{"compound": "Cu6GaPb", "space_group": "Pmm2", "system": "-1% [100] uniaxial strain", "method": "PW91", "average DOS within approximately ±0.2 eV of the Fermi level [states/eV per atom]": 0.290}
{"compound": "Cd4SeTe3", "space_group": "P3m1", "system": "-1% biaxial strain in the (0001) plane", "method": "HSE06@PBE", "theoretical minimum direct band gap [eV]": 0.999}
{"compound": "B2 ClLi", "method": "r2SCAN+D4", "energy per atom referenced to the I4/mmm structure [meV atom⁻¹]": 242.8}
{"compound": "Bi2SnSr", "space_group": "I4/mmm", "system": "-1.6% [110] uniaxial strain", "method": "BLYP", "remark": "doubtful: it relaxed to a cell whose proportions differ from the given one's by over 8%", "average DOS within approximately ±0.2 eV of the Fermi level [states/eV per atom]": 0.427, "E(ε) − E(0) [meV atom⁻¹]": 0.798, "longitudinal stress in uniaxial tension (+) or compression (−) [GPa]": -0.467}
{"compound": "cubic BaO3Ti", "experiment": "band gap = 3.41 eV (thermal gap from high-temperature equilibrium conductivity (above 600 C), conductivity minimum vs PO2)", "method": "GW (G₀W₀@LDA)", "theoretical minimum direct band gap [eV]": 3.276}
{"compound": "Ge2Si", "space_group": "C2/m", "system": "8 GPa", "method": "Tersoff (force field)", "wavenumber of the lowest-lying optical phonon at the Brillouin zone centre (negative if imaginary) [cm-1]": 142.8}
{"compound": "rocksalt AsSc", "method": "LDA", "remark": "without LO-TO splitting", "highest phonon wavenumber at q = 0 (without LO–TO splitting) [cm-1]": 254}
{"compound": "NbO4Ti", "space_group": "I-4m2", "system": "(001) biaxial strain, ε = -0.8%", "method": "CHGNet 0.3.0 (machine-learned potential)", "V/N [Å^3/atom]": 12.6}
{"compound": "HfO4Sn", "space_group": "Cmmm", "method": "PET-OMat-S (machine-learned potential)", "wavenumber of the lowest-lying optical phonon at the Brillouin zone centre (negative if imaginary) [cm-1]": 66.17}
{"compound": "Ta2O5", "space_group": "Cmmm", "system": "+3% shear strain between [010] and [100]", "method": "LDA", "remark": "doubtful", "electron effective mass m* [m₀]": 0.43}
{"compound": "Ge2N8Si3Sn", "space_group": "Pm", "system": "-1% [001] uniaxial strain", "method": "PBE", "theoretical band gap [eV]": 2.42}
{"compound": "CdSeTeZn", "space_group": "P3m1", "system": "(0001) biaxial strain, ε = +1%", "method": "LDA", "wavenumber of the lowest-lying optical phonon at the Brillouin zone centre (negative if imaginary) [cm-1]": 33.71}
{"compound": "SnGeO4", "space_group": "Cmmm", "system": "+1% biaxial strain in the (001) plane", "method": "PBE", "theoretical minimum direct band gap [eV]": 0.548}
{"compound": "Cr6Ga6Hf", "space_group": "Immm", "method": "PBE", "highest spin moment of any atom [μB]": 0.010}
{"compound": "AlGaPSb", "space_group": "R3m", "system": "(0001) biaxial strain, ε = -1%", "method": "B3LYP", "theoretical band gap [eV]": 1.41}
{"compound": "Ba2Br2CsP", "space_group": "P-6m2", "method": "LDA", "remark": "doubtful", "hole effective mass (harmonic mean over directions) [m₀]": 2.250}
{"compound": "AlGaO3", "space_group": "R3c", "system": "(0001) biaxial strain, ε = +1.6%", "method": "PBE", "cell length a [Å]": 5.016, "lattice parameter c [Å]": 13.22, "D_calc [g/cm3]": 5.006, "average nearest-neighbor distance ⟨d_NN⟩ [Å]": 1.919, "shortest center-to-vertex distance in the Ga coordination polyhedron [Å]": 1.955, "maximum first-shell Ga–neighbour separation r_max [Å]": 2.134}
{"compound": "F6PbRb2Sn", "space_group": "P4/mmm", "method": "PBEsol", "electron effective mass m* [m₀]": 0.41}
{"compound": "Pt3Ni3As2", "space_group": "P-4m2", "method": "r²SCAN", "average DOS within approximately ±0.2 eV of the Fermi level [states/eV per atom]": 0.974}
{"compound": "CdI2-type Br2Mg", "system": "(0001) biaxial strain, ε = +1%", "method": "LDA", "E(ε) − E(0) [meV atom⁻¹]": 1.094, "mean in-plane stress σ_∥ (positive = tensile) [GPa]": 0.737}
{"compound": "Pb2ZnSe3", "space_group": "P3m1", "method": "rev-vdW-DF2", "hole effective mass (harmonic mean over directions) [m₀]": 0.510}
{"compound": "TiPtCuAl3", "space_group": "Amm2", "system": "at 3 GPa", "method": "r²SCAN", "V/N [Å^3/atom]": 14.2}
{"compound": "Ag2Cd", "space_group": "I4/mmm", "system": "-1.5% biaxial strain in the (001) plane", "method": "WC", "average DOS within approximately ±0.2 eV of the Fermi level [states/eV per atom]": 0.289}
{"compound": "SrPbZrSnO6", "space_group": "Pm", "method": "PW91", "theoretical minimum direct band gap [eV]": 2.736}
{"compound": "Ruddlesden-Popper Fe2O6Sr3", "space_group": "I4/mmm", "method": "PBE", "net magnetic moment μ [μB per atom]": 0.78}
{"compound": "h-MgO", "space_group": "P63/mmc", "method": "PBE", "total energy with respect to the NaCl-type structure [meV atom⁻¹]": 37.03}
{"compound": "cristobalite-like BO4P", "system": "(001)-plane biaxial strain: +1.6%, cell clamped out of plane", "method": "PBEsol", "theoretical band gap [eV]": 7.21}
{"compound": "Co2ZrSi2", "space_group": "I4/mmm", "method": "r²SCAN", "V/N [Å^3/atom]": 13.4}
{"compound": "GeMgO2", "space_group": "P4/nmm", "method": "vdW-DF-cx", "remark": "without LO-TO splitting", "highest phonon wavenumber at q = 0 (without LO–TO splitting) [cm-1]": 720}
{"compound": "Al2NiTi", "space_group": "I4/mmm", "system": "+1.5% [001] uniaxial strain", "method": "MACE-MPA-0 (machine-learned potential)", "V/N [Å^3/atom]": 13.8}
{"compound": "AlCr2NbSe6", "space_group": "R3", "system": "(0001) biaxial strain, ε = +0.75%", "method": "PBE", "average DOS within approximately ±0.2 eV of the Fermi level [states/eV per atom]": 0.316, "spin polarization near the Fermi level [%]": -57.29, "highest spin moment of any atom [μB]": 3.100}
{"compound": "PbTiO3", "space_group": "Amm2", "experiment": "PbTiO3 (P4mm): volume = 12.67 Å³/atom (158 K, diffraction)", "method": "MACE-MPA-0 (machine-learned potential)", "V/N [Å^3/atom]": 13.1}